Lattice constant a: theory against experiment

Li8PbO6 (R-3). Calculations give 5.535 Å with DFT (PBEsol) and 5.591 Å with DFT (PBE). Experiment gives 5.543 Å (diffraction).

CaCu5-type YFe5. Calculations give 5.135 Å with r2SCAN meta-GGA. Measurements give 4.87 Å (diffraction).

PrNiB4 (I4/mmm). Calculations give 7.708 Å with DFT (PBE). Measurements give 7.683 Å (298 K).

UPtGa5 (P4/mmm). Calculations give 4.294 Å with DFT (PBEsol). In the lab it is 4.341 Å (HoGa5Co type).